DFT results

[HSE06@PBE] ZnCdMgSe3 [P3m1, no. 156]: calculated minimum direct energy gap = 1.866 eV
[PBE] O3-NaCrO2 [R-3m]: magnetic moment = 0.75 μB/atom
[PBE+D3(BJ)] W2Sn2S3Se5 [Pm]: D(E) averaged from about 0.4 eV below to about 0.4 eV above E_F = 0.381 states/eV per atom
[SevenNet-0 (machine-learned potential)] isoferroplatinum (FePt3) (remark: not the ground state): bulk elastic modulus = 262 GPa
[PBEsol] IrFe2OsTa4 [R-3m, no. 166], -2.4% uniaxial deformation along [0001]: D(E) averaged from about 0.2 eV below to about 0.2 eV above E_F = 0.823 states/eV per atom, spin polarisation near the Fermi level = 27.85 %, highest spin magnetic moment among all atomic sites = 1.689 μB, strain energy per atom = 6.900 meV/atom, axial stress under uniaxial loading (tensile positive) = -6.310 GPa
[HSE06] MgZn5O6 [R3]: calculated minimum direct energy gap = 2.910 eV
[PBEsol] ZrS2 (zirconium disulfide), atomically thin sheet: lowest zone-center optical phonon frequency (negative if imaginary) = 88.87 cm⁻¹
[HSE06] ScRbPBr [R3m, no. 160]: calculated electronic band gap = 3.01 eV
[r2SCAN] cubic SrTiO3 [Pm-3m]: calculated minimum direct energy gap = 2.734 eV; vs experiment: smallest direct gap = 3.77 eV (cubic perovskite, single crystal, 300 K, spectroscopic ellipsometry)
[PBE] alpha-tantalum hemicarbide, -2% (0001) biaxial strain (remark: without LO-TO splitting): highest Γ-point phonon frequency = 674 cm⁻¹
[PBEsol] In2GaAlO6 [R3], -3% biaxial strain in the (0001) plane (remark: doubtful): hole eff. mass (directional harmonic avg.) = 2.212 m0, strain energy per atom = 27.42 meV/atom
[PBEsol] TiSi2O6 [C2, no. 5], fixed Si2GeO6 cell (remark: without LO-TO splitting): highest Γ-point phonon frequency = 1082 cm⁻¹
[PBE] KHF2 [I4/mcm], -0.75% uniaxial strain along [100]: calculated electronic band gap = 7.65 eV
[PET-OMat-S+D3(BJ) (machine-learned potential)] Zn7MgO8 [Cm, no. 8], +1% uniaxial deformation along [100]: strain energy per atom = 0.543 meV/atom, axial stress under uniaxial loading (tensile positive) = 1.378 GPa
[GW (G₀W₀@PBE)] cubic tungsten trioxide, -3% uniaxial deformation along [001]: calculated minimum direct energy gap = 2.040 eV; vs experiment: unstrained WO3 (P21/c): smallest direct gap = 3.5 eV (direct optical gap, photoelectrochemical)
[PBE0@PBE] HCdOCl [P63mc, no. 186], +1.2% uniaxial deformation along [11-20]: calculated electronic band gap = 4.59 eV
[LDA] SiC (silicon carbide) [P3m1, no. 156], under 2 GPa pressure: calculated electronic band gap = 0.00 eV; vs experiment: SiC (α (hexagonal), P63mc) at ambient pressure: band gap = 3.0 eV
[PBEsol] H2Mg2SiO5 [Imm2]: volume = 11.6 Å³ per atom
[PET-OMAD-S (machine-learned potential)] ZrTi3Si4 [Pmmm, no. 47]: bulk elastic modulus = 127 GPa
[r2SCAN] La2MgIn9 [P-3m1], +3% biaxial strain in the (0001) plane: cell parameter a = 6.837 angstrom, unit-cell parameter c = 8.115 angstrom, density ρ = 6.751 g cm⁻³, mean nearest-neighbour distance = 3.273 angstrom, shortest La–X distance (X in the first shell) = 3.400 angstrom, longest center-to-vertex distance in the La coordination polyhedron = 3.423 angstrom
[PET-OMat-S (machine-learned potential)] ZnSe (zinc selenide), +0.5% (001) biaxial strain: strain energy per atom = 0.267 meV/atom, average in-plane stress (tensile positive) = 0.363 GPa
[MACE-MPA-0 (machine-learned potential)] Zr4Nb2CN5 [P-3m1]: bulk elastic modulus = 288 GPa
[HSEsol] sigma-nickel pyrophosphate, +2% (001) biaxial strain (remark: not the ground state): highest spin magnetic moment among all atomic sites = 1.760 μB
[LDA] Pb3Si [R3m, no. 160]: Debye temperature from elastic constants = 152.9 K
[AM05] GeSi3C6 [Cm, no. 8], -2% (001) biaxial strain: calculated electronic band gap = 0.00 eV
[BLYP] NiHfGe5 [P4/mmm, no. 123] (remark: doubtful: it includes the strain energy of another functional's geometry): E_form = 0.20 eV/atom
[LDA] NiPtSi2 [Pmc21, no. 26], +3.6% uniaxial deformation along [010]: D(E) averaged from about 0.2 eV below to about 0.2 eV above E_F = 0.297 states/eV per atom
[PBE] Au2CuTeS3I [Cm, no. 8] (remark: doubtful): hole eff. mass (directional harmonic avg.) = 1.404 m0
[PBE] Ca2ZrTiO6 [P4/mmm]: volume = 13.0 Å³ per atom
[PBE] In2CO [R-3m, no. 166], -1.6% uniaxial deformation along [0001]: D(E) averaged from about 0.2 eV below to about 0.2 eV above E_F = 0.191 states/eV per atom, average electron speed at the Fermi level = 4.782 10⁵ m/s, strain energy per atom = 2.190 meV/atom, axial stress under uniaxial loading (tensile positive) = -3.079 GPa
[PBE] Nb2CN [Imm2], -1.5% biaxial strain in the (010) plane: volume = 10.9 Å³ per atom
[r2SCAN] NiWO4 [P2/c], +3% uniaxial strain along [100], other dimensions held (remark: not the ground state; without LO-TO splitting): highest Γ-point phonon frequency = 856 cm⁻¹; vs experiment: unstrained NiWO4 (wolframite, monoclinic P2/c): highest zone-centre phonon = 890 cm⁻¹ (powder, Raman spectroscopy)